1T-hafnium diselenide (space group P-3m1, trigonal) / HSE06 / calculated minimum direct band gap 2.26 eV; vs measured: smallest direct gap = 2.02 eV (1T, reflectivity)
Be1 N1 Na1 (space group R3m, rhombohedral) / HSE06 / calculated minimum direct band gap 1.34 eV